First-principles data

* CaY3Ga8 (R3m): r²SCAN mean atomic volume 19.6 Å^3/atom
* GaInS3 (P61, hexagonal), ε_[0001] = -3%, uniaxial: PBEsol mean atomic volume 23.0 Å^3/atom
* AuCsO (I4/mmm, tetragonal): r²SCAN mean atomic volume 27.0 Å^3/atom; vs measured: volume 26.54 Å³/atom (diffraction)
* CrNi2Al3 (P4/mmm), +1% biaxial strain in the (001) plane: MACE-MPA-0 (machine-learned potential) (remark: not the ground state) mean atomic volume 12.7 Å^3/atom
* Ni2GeSi (P21/m), +2% biaxial strain in the (001) plane: WC mean atomic volume 12.8 Å^3/atom
* beta-molybdenum disilicide, ε_[0001] = +1.5%, uniaxial: r²SCAN mean atomic volume 13.4 Å^3/atom; vs measured: unstrained MoSi2 (I4/mmm): volume 13.42 Å³/atom (diffraction)
* V2S5 (vanadium pentasulfide) (Pmmn, orthorhombic): rev-vdW-DF2 mean atomic volume 24.5 Å^3/atom
* Hg2Cd6S7Se (P3m1): r²SCAN mean atomic volume 26.1 Å^3/atom